## InVNAs (space group #156)
PET-OMat-S (machine-learned potential) results
formation energy: -0.2 eV per atom

## CdAlGaS4 (space group #82), -1% biaxial strain in the (110) plane
GGA-PBEsol results
lattice constant c: 10.06 Å
ρ: 3.652 g/cm^3
average nearest-neighbour interatomic distance: 2.303 Å
strain perpendicular to the (110) plane: 0.686 %

## ScGe2SbSe5 (space group #156)
LDA results
hole eff. mass (directional harmonic avg.): 0.717 m_e

## 2H-tungsten ditelluride (space group #194)
r²SCAN+rVV10 results
atomic volume: 26 Å³ per atom

## CuTaS3 (space group #62)
GGA-PBEsol results
theoretical electronic band gap: 0.3 eV
experimental value: optical gap = 1.0 eV (roughly, at an unstated temperature, by diffuse reflectance, on a powder)

## MgAg2SiS4 (space group Pmn21)
PET-OMat-S (machine-learned potential) results
bulk modulus: 55 GPa

## MoB (space group I41/amd), -3.6% biaxial strain in the (110) plane
LDA results
a-axis length: 3.068 Å
lattice constant c: 16.22 Å
ρ: 9.302 g/cm^3
average nearest-neighbour interatomic distance: 2.018 Å
smallest first-neighbour distance of boron: 1.823 Å
largest B–ligand distance in the first coordination shell: 1.823 Å
experimental value: unstrained MoB (tetragonal, I41/amd): a = 3.11, c = 16.95 Å, density = 8.77 g/cm³ (X-ray density)

## Ti5C2N3 (space group #166), +1% biaxial strain in the (0001) plane
GGA-PBEsol results
atomic volume: 10 Å³ per atom

## BaGaGeH (space group P3m1), on the lattice of SrGaGeH
GGA-PBE results
bulk modulus: 64 GPa

## Ag10Cu2Sn3Sb (space group #6), +1.6% uniaxial strain along [010], other dimensions held
GGA-PBEsol results
electronic density of states near the Fermi level (within about 0.4 eV): 0.259 states/eV per atom
strain energy per atom: 2.133 meV atom⁻¹
applied uniaxial stress (σ > 0 for tension): 2.279 GPa

## SnPtS4 (space group #12)
LDA results
hole eff. mass (directional harmonic avg.): 0.519 m_e

## Cu2Co3Ni3 (space group P-4m2)
EAM (force field) results
remark: without LO-TO splitting
ω_max(Γ): 310 1/cm

## B2 TiRu (space group #221)
GGA-PBEsol results
electronic density of states near the Fermi level (within about 0.2 eV): 0.254 states/eV per atom
Fermi-surface average of vF: 7.322 10⁵ m/s

## barium disilicide (BaSi2) (space group #191)
AM05 results
electronic density of states near the Fermi level (within about 0.2 eV): 0.587 states/eV per atom

## Pb2LaTaO6 (space group #12)
GGA-PBEsol results
hole eff. mass (directional harmonic avg.): 0.819 m_e

## AgInSeS (space group I212121)
GGA-PBEsol results
atomic volume: 25 Å³ per atom